Computed values

CCl3F3Ge (C2/m, no. 12) / LDA / mean atomic volume 18.6 Å³/atom
SrB6 (Pm-3m, no. 221), -2.25% strain applied along the [110] axis / PET-OMat-S (machine-learned potential) / mean atomic volume 10.4 Å³/atom
GaSr2P2O8F2 (P21/c, no. 14), +1.5% equibiaxial strain in (001) / r2SCAN / mean atomic volume 13.0 Å³/atom
Zn2PbBaO2S2 (P3m1, no. 156) / LDA+U / mean atomic volume 19.3 Å³/atom
Ru2MoNb3 (P4/mmm, no. 123), +1.5% strain applied along the [001] axis / r2SCAN / mean atomic volume 16.2 Å³/atom
Ca4SbBr5 (C2/m, no. 12), +3% strain applied along the [010] axis / r2SCAN / mean atomic volume 34.0 Å³/atom
Tl2CsOCl (P4/mbm, no. 127) / LDA / mean atomic volume 26.8 Å³/atom
TeAsI (Cm, no. 8), Pm ordered phase, 50% dissimilar pairs / MACE-MPA-0+D3(BJ) (machine-learned potential) / mean atomic volume 31.1 Å³/atom
Sc2MgS4 thiospinel, +3% strain applied along the [001] axis / PET-MAD-S 1.6 (machine-learned potential) / mean atomic volume 21.8 Å³/atom [measured: unstrained Sc2MgS4 (Fd-3m): volume 21.43 Å³/atom (diffraction)]
Ti3VRu2Si4 (Amm2) / r2SCAN / mean atomic volume 14.3 Å³/atom
InAlPAs (P3m1) / HSE06 / mean atomic volume 24.2 Å³/atom
Ru8Co (I4/mmm, no. 139) / GFN1-xTB (tight binding) / mean atomic volume 13.6 Å³/atom
Ni3CuIr4 (Pmm2, no. 25) / PBEsol / mean atomic volume 12.6 Å³/atom
Ta3ZrSi2 (Fmm2, no. 42) / MACE-MPA-0 (machine-learned potential) / mean atomic volume 16.9 Å³/atom
PtSnTiSe6 (P3m1, no. 156), +2% strain applied along the [1-100] axis / r2SCAN+D3(BJ) / mean atomic volume 23.4 Å³/atom
GaBN2 (Aem2, no. 39) / r2SCAN+rVV10 / mean atomic volume 10.6 Å³/atom
CoIr4Mo3 (Cmm2, no. 35) / r2SCAN / mean atomic volume 14.3 Å³/atom
Mo3Ru3AgAl (Pmm2) / PBEsol / mean atomic volume 14.7 Å³/atom
Ag2PdO (Cmcm, no. 63) / MACE-MPA-0 (machine-learned potential) / mean atomic volume 15.5 Å³/atom
Pb2CaS3 (I4/mmm, no. 139) / HSE06 / mean atomic volume 25.6 Å³/atom
Zr2HfS2Se4 (P3m1, no. 156) / LDA / mean atomic volume 22.7 Å³/atom
Cr2La2CSi2 (I4/mmm, no. 139) / LDA / mean atomic volume 17.3 Å³/atom
NaYbSe2 (P63/mmc) / PET-OMat-S (machine-learned potential) / mean atomic volume 25.7 Å³/atom [measured: NaYbSe2 (R-3m): volume 24.67 Å³/atom (298 K, diffraction)]
YInGaScN4 (Pm, no. 6) / HSE06 / mean atomic volume 14.7 Å³/atom
SiO2 (P21/c, no. 14) / PBEsol / mean atomic volume 16.4 Å³/atom [measured: SiO2 (P3221): volume 12.56 Å³/atom (diffraction)]
η-Sn4Au (Ccce, no. 68), +1.2% strain applied along the [100] axis / r2SCAN / mean atomic volume 25.6 Å³/atom [measured: unstrained Sn4Au (Aea2): volume 24.84 Å³/atom (diffraction)]
L12 InPt3, +1.6% strain applied along the [110] axis / MS2 / mean atomic volume 15.9 Å³/atom [measured: unstrained InPt3 (Pm-3m): volume 15.86 Å³/atom (diffraction)]
IrMo (Pnma, no. 62) / PET-OMAD-S (machine-learned potential) / mean atomic volume 14.5 Å³/atom [measured: IrMo (Pmma): volume 14.64 Å³/atom (diffraction)]
UNa2O3 (C2/m, no. 12) / PBEsol / mean atomic volume 14.0 Å³/atom
Sr4PdAg3 (R-3m) / PET-OMat-S (machine-learned potential) / mean atomic volume 29.4 Å³/atom
Sn3La4 (R-3, no. 148) / PET-OMAD-S (machine-learned potential) (remark: doubtful: it relaxed to a cell whose proportions differ from the given one's by over 8%) / mean atomic volume 30.9 Å³/atom
WAs2 (C2/m, no. 12), -1.2% equibiaxial strain in (100) / PBEsol / mean atomic volume 16.5 Å³/atom